{"formula": "anti-Ruddlesden-Popper Sr4Sb2O", "xc": "DFT (PBEsol)", "remark": "doubtful: it includes the strain energy of another functional's geometry", "E_form [eV/atom]": -1.61}
{"formula": "MnFe2Ni3", "sg": "P4/mmm, #123", "case": "-0.8% biaxial strain parallel to (001)", "xc": "MEAM (force field)", "strain energy [meV/atom]": 1.474, "mean biaxial stress (tension positive) [GPa]": -2.594}
{"formula": "Pb5C4Ge", "sg": "R3m, #160", "xc": "PET-OMat-S (machine-learned potential)", "remark": "doubtful: it includes the strain energy of another functional's geometry", "E_form [eV/atom]": 1.26}
{"formula": "NaNbO3", "sg": "Pm-3m, #221", "xc": "DFT (PBE)", "remark": "doubtful: it includes the strain energy of another functional's geometry", "E_form [eV/atom]": -2.46, "experimental value": "NaNbO3 (Pbcm): formation enthalpy -1315.9 kJ/mol, or -2.7277 eV/atom (298 K)"}
{"formula": "CdI2-type PtSe2", "case": "+2.4% biaxial strain in (0001), no Poisson relaxation", "xc": "PBE+D3(BJ)", "average nearest-neighbor distance [Å]": 2.553, "minimum distance from Pt to its nearest neighbors [Å]": 2.553, "largest Pt–ligand distance in the first coordination shell [Å]": 2.553}
{"formula": "ThCo2Ge2", "sg": "P4/nmm, #129", "case": "ferromagnetic order", "xc": "DFT (PBEsol)", "remark": "doubtful", "maximum local spin moment [Bohr magnetons]": 0.223}
{"formula": "Hf2ZrCN2", "sg": "Imm2", "xc": "PET-OMat-S (machine-learned potential)", "E_form [eV/atom]": -1.58}
{"formula": "Sn2CSi5", "sg": "Cmm2, #35", "xc": "PET-OMat-S (machine-learned potential)", "volume [Å³/atom]": 20.7}
{"formula": "CsLi6BiO6", "sg": "R-3m, #166", "xc": "DFT (PBE)", "mh* (harmonic average over directions) [mₑ]": 1.722, "VRH shear modulus G [GPa]": 51.14, "VRH Young's modulus [GPa]": 126.0, "elastic modulus C11 [GPa]": 149.6, "elastic modulus C12 [GPa]": 54.07}
{"formula": "La2CdGe", "sg": "Amm2, #38", "xc": "DFT (r2SCAN)", "mean density of states in a window of roughly ±0.2 eV centred on EF [states/eV per atom]": 0.984, "Fermi velocity averaged over the Fermi surface [10⁵ m/s]": 1.999}
{"formula": "NiAs-type TiTe", "sg": "P63/mmc", "xc": "SevenNet-0 (machine-learned potential)", "volume [Å³/atom]": 21.5, "experimental value": "volume 20.34 Å³/atom (diffraction)"}
{"formula": "Cs2CdPbBr6", "sg": "Fm-3m, #225", "xc": "PET-MAD-S 1.6 (machine-learned potential)", "volume [Å³/atom]": 37.7}